ScInAlN3 [P3m1, trigonal], -0.75% uniaxial strain along [11-20]
functional: DFT (r2SCAN)
average volume per atom: 10.7 Å³/atom

ScGaN2 [P3m1, trigonal]
functional: DFT-PBE
average volume per atom: 13.3 Å³/atom

HgMg7S6Te2 [P3m1, trigonal]
functional: DFT-PBEsol
density: 3.357 g/cm^3
average distance from each atom to its closest neighbor: 2.492 Å
cell length a: 4.150 Å
c lattice constant: 27.14 Å
average Mg-site bond length (4 nearest neighbors): 2.549 Å

TaSi2CGe2 [P3m1, trigonal]
functional: DFT-PBE
electronic density of states near the Fermi level (within about 0.2 eV): 0.353 states/eV per atom

CrVO3 [R32, rhombohedral]
functional: revTPSS
calculated band gap Eg: 0.15 eV

rutile CrO2 [P42/mnm]
functional: DFT (r2SCAN)
remark: not the ground state
electronic density of states near the Fermi level (within about 0.2 eV): 0.409 states/eV per atom
largest atomic spin magnetic moment: 2.027 Bohr magnetons

LaHg2 [P6/mmm, hexagonal], -3% biaxial strain in the (0001) plane
functional: DFT (r2SCAN)
cell length a: 4.866 Å
c lattice constant: 3.852 Å
density: 11.35 g/cm^3
average distance from each atom to its closest neighbor: 3.008 Å
minimum distance from La to its nearest neighbors: 3.406 Å
largest La–ligand distance in the first coordination shell: 3.852 Å
measured: unstrained LaHg2 (AlB2 type, P6/mmm): a = 4.958, c = 3.64 Å

CaNb2O6 [P42/mnm, tetragonal]
functional: DFT-PBE
conduction-band effective mass: 2.48 mₑ

rock-salt GeS
functional: SevenNet-0 (machine-learned potential)
Hill shear modulus: 26.77 GPa
Hill-averaged Young's modulus: 69.11 GPa
elastic stiffness coefficient c11: 167.6 GPa
elastic stiffness coefficient c12: -1.14 GPa
elastic stiffness coefficient c44: 9.19 GPa

Zn4SSeTe2 [P3m1, trigonal]
functional: DFT (r2SCAN)
hole conductivity effective mass (directional harmonic mean): 0.302 mₑ

cubic WO3, +3% biaxial strain in the (001) plane
functional: LAK
lowest optical phonon frequency at Γ (imaginary shown as negative): -418.3 cm⁻¹

WSiC2 [Pm], +1.5% uniaxial strain along [010], other dimensions held
functional: SevenNet-l3i5 (machine-learned potential)
elastic strain energy: 3.000 meV atom⁻¹
uniaxial stress (+ tensile, − compressive): 5.355 GPa

PdAu7 [Fm-3m, cubic]
functional: DFT (LDA)
electronic density of states near the Fermi level (within about 0.2 eV): 0.302 states/eV per atom

Cu4ClI3 [Cm], at 0.5 GPa
functional: CHGNet 0.3.0 (machine-learned potential)
average volume per atom: 25.4 Å³/atom

MgTiO3 [P4mm], at 15 GPa
functional: SCAN
remark: doubtful
hole conductivity effective mass (directional harmonic mean): 1.394 mₑ

spinel CdCr2S4 [Fd-3m], no spin
functional: DFT-PBEsol
average volume per atom: 17.5 Å³/atom
measured: CdCr2S4 (Fd-3m): volume = 19.05 Å³/atom (diffraction)

Ga4B3Sb7 [R3m, rhombohedral]
functional: DFT-PBEsol
average volume per atom: 23.7 Å³/atom

FeCrO4, 2D sheet
functional: RPBE
electronic density of states near the Fermi level (within about 0.2 eV): 1.046 states/eV per atom
spin polarisation of the electronic states near the Fermi level: -20.62 %
largest atomic spin magnetic moment: 1.827 Bohr magnetons

antifluorite Li2S, -1% biaxial strain in the (001) plane
functional: MS2
elastic strain energy: 1.288 meV atom⁻¹
half-trace of the in-plane stress tensor (compression negative): -1.058 GPa

SnSi2Ge3 [Imm2], -1% uniaxial strain along [001]
functional: HSE06@PBE
calculated smallest valence-to-conduction band gap at the same k-point: 1.158 eV

Si4CSn3 [Pm, monoclinic], at 0.5 GPa
functional: DFT (r2SCAN)
cell length a: 5.637 Å
b: 3.860 Å
c lattice constant: 8.025 Å
density: 4.570 g/cm^3
average distance from each atom to its closest neighbor: 2.236 Å
minimum distance from Si to its nearest neighbors: 1.902 Å

In2GaAlO6 [R3, rhombohedral], +1.5% uniaxial strain along [11-20]
functional: DFT-PBEsol
elastic strain energy: 1.819 meV atom⁻¹
uniaxial stress (+ tensile, − compressive): 3.850 GPa

Ga2AlNAs2 [P3m1, trigonal]
functional: MACE-MPA-0 (machine-learned potential)
average volume per atom: 18.8 Å³/atom

CuPt-ordered GaAlAs2 [R3m]
functional: r2SCAN0
calculated band gap Eg: 2.33 eV

CuAl2 [I4/mmm], on the lattice of RuAl2
functional: DFT (r2SCAN)
electronic density of states near the Fermi level (within about 0.2 eV): 0.394 states/eV per atom
mean Fermi speed: 10.30 10⁵ m/s
elastic stiffness coefficient c11: 82.45 GPa
elastic stiffness coefficient c12: 147.4 GPa
elastic stiffness coefficient c13: 141.9 GPa
elastic stiffness coefficient c33: 128.8 GPa

ScHfCu2 [P4/mmm, tetragonal]
functional: DFT (LDA)
remark: without LO-TO splitting
maximum zone-center phonon frequency (no LO-TO splitting): 235 cm⁻¹

ZrTaC2 [P4/mmm, tetragonal]
functional: DFT-PBEsol
cell length a: 3.216 Å
c lattice constant: 4.534 Å
density: 10.49 g/cm^3
average distance from each atom to its closest neighbor: 2.267 Å

Al2Ta3C5 [C2/m, monoclinic]
functional: DFT-PBE
calculated band gap Eg: 0.00 eV

InGaTe2 [P-3m1]
functional: PBE+D3(BJ)
remark: without LO-TO splitting
maximum zone-center phonon frequency (no LO-TO splitting): 244 cm⁻¹

Fe2PtPd3Ni2 [Pmm2, orthorhombic], +1.6% biaxial strain in the (001) plane
functional: DFT-PBEsol
average volume per atom: 13.1 Å³/atom

Mg2CdZnO4 [P4/mmm, tetragonal], -3% biaxial strain in the (001) plane
functional: SevenNet-l3i5 (machine-learned potential)
elastic strain energy: 17.34 meV atom⁻¹
half-trace of the in-plane stress tensor (compression negative): -9.011 GPa

rock-salt NbC [Fm-3m], +2.4% biaxial strain in the (001) plane
functional: DFT-PBE
calculated band gap Eg: 0.00 eV
measured: unstrained NbC (Fm-3m): band gap = 0 eV (a metal, no gap)